Simulation summary

At the PBEsol level, vacancy-ordered double perovskite Cs2TeBr6 (space group Fm-3m) (remark: without LO-TO splitting) shows a top zone-centre optical mode of 193 cm-1. According to PBEsol, wurtzite CdS (under 4 GPa pressure) (remark: without LO-TO splitting) has a top zone-centre optical mode of 321 cm-1. As measured, CdS (F-43m) has a highest zone-centre phonon of 246 cm⁻¹ (film, 4.1 nm, 100 K, in situ resonant Raman). At the PBEsol+D3 level, Cd2PbS3 (space group I-4m2) (remark: without LO-TO splitting) shows a top zone-centre optical mode of 293 cm-1. At the SevenNet-0 (machine-learned potential) level, alpha-WC ((0001) biaxial strain, ε = +3%) (remark: without LO-TO splitting) shows a top zone-centre optical mode of 428 cm-1. According to MACE-MPA-0 (machine-learned potential), Ru2CuAl (space group Pmm2) (remark: without LO-TO splitting) has a top zone-centre optical mode of 315 cm-1. According to PET-MAD-S 1.6 (machine-learned potential), luzonite Cu3AsS4 (remark: without LO-TO splitting) has a top zone-centre optical mode of 321 cm-1. At the LDA level, VZn3 (space group Pm-3m) (under 8 GPa pressure) (remark: without LO-TO splitting) shows a top zone-centre optical mode of 314 cm-1. At the PBEsol level, Al3PSb2 (space group I-4m2) (remark: without LO-TO splitting) shows a top zone-centre optical mode of 380 cm-1. According to PBEsol, wurtzite MgSe (under 1.5 GPa pressure) (remark: without LO-TO splitting) has a top zone-centre optical mode of 300 cm-1. At the PET-OMAD-S (machine-learned potential) level, cubic perovskite KTaO3 (under 6 GPa pressure) (remark: without LO-TO splitting) shows a top zone-centre optical mode of 568 cm-1. When KTaO3 (cubic perovskite, Pm-3m) at ambient pressure is measured, the highest zone-centre phonon is 838 cm⁻¹ (232 K, infrared reflectance). According to PET-MAD-S 1.6 (machine-learned potential), LaRuC (space group P4/nmm) (remark: without LO-TO splitting) has a top zone-centre optical mode of 497 cm-1. According to PBE, antifluorite Li2O (remark: without LO-TO splitting) has a top zone-centre optical mode of 521 cm-1. As measured, it has a highest zone-centre phonon of 520 cm⁻¹ (antifluorite, powder, Raman spectroscopy). At the PBEsol level, rock-salt TiC (space group Fm-3m) ((110)-plane biaxial strain: +1.6%, cell clamped out of plane) (remark: without LO-TO splitting) shows a top zone-centre optical mode of 524 cm-1. At the PBEsol level, α-Ti (under 15 GPa pressure) (remark: without LO-TO splitting) shows a top zone-centre optical mode of 259 cm-1. According to PBEsol, L11 PtCu (remark: without LO-TO splitting) has a top zone-centre optical mode of 244 cm-1. According to PET-OMAD-S (machine-learned potential), TaMo2 (space group I4/mmm) (remark: without LO-TO splitting) has a top zone-centre optical mode of 266 cm-1. According to CHGNet 0.3.0 (machine-learned potential), L12 PdCu3 (space group Pm-3m) (remark: without LO-TO splitting) has a top zone-centre optical mode of 191 cm-1. According to PBEsol, TiCuAl2 (space group P-6m2) (remark: without LO-TO splitting) has a top zone-centre optical mode of 339 cm-1. At the PBEsol level, Sc2InN3 (space group P-3m1) (remark: without LO-TO splitting) shows a top zone-centre optical mode of 615 cm-1. At the PBEsol level, MgNiP (space group F-43m) (remark: without LO-TO splitting) shows a top zone-centre optical mode of 325 cm-1. According to PBEsol, Sb3AlP4 (space group P-4m2) (remark: without LO-TO splitting) has a top zone-centre optical mode of 419 cm-1. At the PBEsol level, Pb3STe2 (space group P-3m1) (remark: without LO-TO splitting) shows a top zone-centre optical mode of 177 cm-1. At the PBEsol level, h-ScN (remark: without LO-TO splitting) shows a top zone-centre optical mode of 502 cm-1. Measurements on ScN (Fm-3m) find a highest zone-centre phonon of 340.7 cm⁻¹ (film, spectroscopic ellipsometry). According to SevenNet-0 (machine-learned potential), MgGeO2 (space group R-3m) (remark: without LO-TO splitting) has a top zone-centre optical mode of 647 cm-1.